DFT results

Q: What does GFN1-xTB (tight binding) give for GaAlAs2 in Pmc21?
A: The V/N is 22.8 Å³ per atom.

Task: estimate the PBEsol result for FeLaO3 in Pnma.
Answer: cell length a 5.387 Å, b 7.624 Å, c-axis lattice parameter 5.447 Å, density 7.208 g/cm³, mean nearest-neighbour (NN) spacing 2.031 Å and minimum first-shell distance around Fe 1.931 Å
Experiment gives it a = 3.931 Å (perovskite, pseudo-cubic cell parameter, on the paper's own axes) and a density of 6.705 g/cm³ (orthorhombic perovskite, Pbnm, powder, XRD Rietveld refinement).

Task: estimate the PET-OMat-S+D3(BJ) (machine-learned potential) result for Ge4SnSiN8 in R3m (+1% biaxial strain in the (0001) plane).
Answer: V/N 10.4 Å³ per atom

Q: What does PBEsol give for Zn4S2SeTe in P1 (P1 order with 54% unlike pairs) (remark: doubtful: it includes the strain energy of another functional's geometry)?
A: The energy difference ΔE with respect to the Cm ordered configuration is 0.417 meV/atom.

Task: estimate the PBE result for AuNi in R-3m (-3% biaxial strain in (0001), no Poisson relaxation).
Answer: D(E) averaged from about 0.2 eV below to about 0.2 eV above E_F 1.182 states/eV per atom, average band velocity magnitude at E_F 3.035 10⁵ m/s, DOS spin polarization near E_F -64.02 %, largest on-site spin moment 0.400 μ_B, E(ε) − E(0) 32.99 meV/atom and average in-plane normal stress (+ tensile, − compressive) -13.29 GPa

Q: What does SevenNet-0 (machine-learned potential) give for NbTaTi2N4 in Pmm2?
A: The B_0 is 311 GPa.

Q: What does HSE06@PBE give for an atomically thin sheet of Sn2HfS5Se (both in-plane lattice constants changed by +1.5%) (remark: doubtful)?
A: The electron affinity is 5.42 eV.

Task: estimate the PBE+rVV10L result for NiMnP in P-62m (+1.6% biaxial strain in (0001), no Poisson relaxation).
Answer: calculated energy band gap 0.00 eV

Task: estimate the LDA result for Ge2SiN4 in P21/m (biaxially strained by +2.4% in the (001) plane).
Answer: largest Ge–ligand distance in the first coordination shell 1.860 Å and strain along the (001) plane normal -1.885 %

Q: What does PBEsol give for an atomically thin sheet of WTe2 (both in-plane lattice constants changed by +3%)?
A: The electron affinity is 3.98 eV.

Q: What does GW (G₀W₀@PBE) give for MgSiN2 in R3m?
A: The calculated energy band gap is 3.13 eV.
Experiment gives MgSiN2 (Pna21) a band gap of 5.6 eV (X-ray emission and absorption).

Task: estimate the PET-OMat-S (machine-learned potential) result for In2GaSb3 in P3m1.
Answer: V/N 34.4 Å³ per atom

Q: What does PBE give for Li3Pb in Fm-3m?
A: The softest optical mode frequency at q = 0 (negative if unstable) is 193.6 cm^-1.

Q: What does r2SCAN give for LaC2 in I4/mmm (lattice parameters set to YC2 values) (remark: without LO-TO splitting)?
A: The maximum zone-center phonon frequency (no LO-TO splitting) is 1786 cm^-1.

Task: estimate the PBE result for SnTl2Cl6 in Fm-3m (lattice parameters set to K2SnCl6 values) (remark: doubtful).
Answer: harmonic mean of the directional hole effective masses 1.789 m0

Q: What does HSE06@PBE give for CdZn3Se4 in P-43m (on the lattice of CdZn3S4)?
A: The calculated energy band gap is 2.66 eV.
Experiment gives CdZn3Se4 (alloy, F-43m) a band gap of 2.46 eV (film, 15 K, photoluminescence).

Task: estimate the PBE+D3(BJ) result for Te-I (biaxially strained by +3% in the (0001) plane) (remark: doubtful: the gap is so narrow that the bands may be crossed or inverted).
Answer: calculated direct band gap 0.226 eV
As measured, unstrained Te (trigonal, P3121) has a band gap of 0.32 eV (quoted from earlier literature).

Task: estimate the PBE result for AgLi2As in Cmcm (lattice parameters set to Li2AgSb values) (remark: without LO-TO splitting).
Answer: maximum zone-center phonon frequency (no LO-TO splitting) 299 cm^-1

Task: estimate the PBE result for Al2Ga2BP5 in R3m (-4.5% [11-20] uniaxial strain).
Answer: harmonic mean of the directional hole effective masses 0.294 m0, E(ε) − E(0) 17.10 meV/atom and axial stress under uniaxial loading (tensile positive) -6.527 GPa

Q: What does PBE give for cubic perovskite ScLaO3 in Pm-3m?
A: The density is 5.685 g/cm³, the mean nearest-neighbour (NN) spacing is 2.207 Å, the cell length a is 4.076 Å and the average of the 6 shortest interatomic distances from the Sc site is 2.038 Å.
In the lab, ScLaO3 (perovskite, Pnma) shows a density of 5.786 g/cm³ (from unit-cell volume).

Task: estimate the PBEsol result for NbTaLi2O6 in R-3 (biaxially strained by +1.2% in the (0001) plane).
Answer: calculated energy band gap 2.73 eV

Task: estimate the PBE result for bcc Li (initialized in the I-43d phase).
Answer: D(E) averaged from about 0.4 eV below to about 0.4 eV above E_F 0.474 states/eV per atom

Task: estimate the PBE result for TiSiO4 in P-6m2 (remark: without LO-TO splitting).
Answer: maximum zone-center phonon frequency (no LO-TO splitting) 1157 cm^-1

Task: estimate the PBE result for cubic perovskite RbPbCl3 in Pm-3m (at 2 GPa).
Answer: V/N 34.4 Å³ per atom